{"compound": "Pd2Si", "space_group": "P63/mmc", "method": "GGA-PBE", "density of states within about 0.2 eV of the Fermi level [states/eV per atom]": 0.465}
{"compound": "rhombohedral Ga₃Al₂N₃Sb₂", "space_group": "R3m, rhombohedral", "method": "LDA", "volume [Å³/atom]": 16.5}
{"compound": "wurtzite ZnO", "space_group": "P63mc", "system": "-1.6% uniaxial strain along [1-100]", "method": "PBE+U", "energy relative to the unstrained cell [meV/atom]": 1.402, "uniaxial stress, positive in tension [GPa]": -2.092}
{"compound": "tetragonal NbRuBa₂O₆", "space_group": "P4/mmm, tetragonal", "system": "+3% (110) biaxial strain, out-of-plane dimension fixed", "method": "LDA", "net moment [μB/atom]": 0.09}
{"compound": "monoclinic Re₅Sr₅Si₆", "space_group": "Cm, monoclinic", "method": "GGA-PBE", "density of states within about 0.4 eV of the Fermi level [states/eV per atom]": 0.606}
{"compound": "trigonal NbTaC", "space_group": "P3̄m1, trigonal", "method": "r²SCAN", "remark": "doubtful", "shear modulus (Hill average) [GPa]": 127.7, "Young's modulus (Hill average) [GPa]": 327.8, "elastic constant C11 [GPa]": 449.2, "elastic constant C12 [GPa]": 155.0, "elastic constant C13 [GPa]": 144.8, "elastic constant C33 [GPa]": 490.1}
{"compound": "zircon-type ZrSiO₄", "system": "+1.5% isotropic strain within the (100) plane", "method": "PW91", "calculated band gap [eV]": 4.47, "experiment": "unstrained ZrSiO4 (body-centred tetragonal, I41/amd): band gap 6.5 eV (approximate)"}
{"compound": "rhombohedral ZnK₄P₂", "space_group": "R3̄m, rhombohedral", "system": "same cell size and shape as K₄CdP₂", "method": "PET-OMat-S (machine-learned potential)", "remark": "without LO-TO splitting", "top optical phonon [cm-1]": 378, "experiment": "unstrained ZnK4P2 (R-3m): highest zone-centre phonon 415 cm⁻¹ (powder, far-infrared absorption)"}
{"compound": "L10 FeNi", "space_group": "P4/mmm", "system": "-3% uniaxial strain along [110]", "method": "r²SCAN", "volume [Å³/atom]": 11.1, "experiment": "unstrained FeNi (P4/mmm): volume 11.49 Å³/atom (diffraction)"}
{"compound": "orthorhombic InScY₂N₄", "space_group": "Pmmm, orthorhombic", "system": "+4.5% shear, axes [100] and [010]", "method": "TPSS", "hole mass (harmonic mean over directions) [m_e]": 0.339, "energy relative to the unstrained cell [meV/atom]": 10.69, "shear stress [GPa]": 5.615}
{"compound": "WTi3O8", "space_group": "C2/m", "system": "+2% biaxial strain in the (001) plane", "method": "TPSS", "remark": "doubtful: the result may owe much to the strain of another method's geometry", "spin polarisation near the Fermi level [%]": 38.94, "largest spin moment on one atom [μB]": 0.810}
{"compound": "Mo₂SSe₃", "system": "2D sheet, uniaxially strained in-plane by +2%, normal to a shortest lattice vector, remaining dimensions unchanged", "method": "GGA-PBE", "remark": "doubtful", "ionization energy [eV]": 5.38}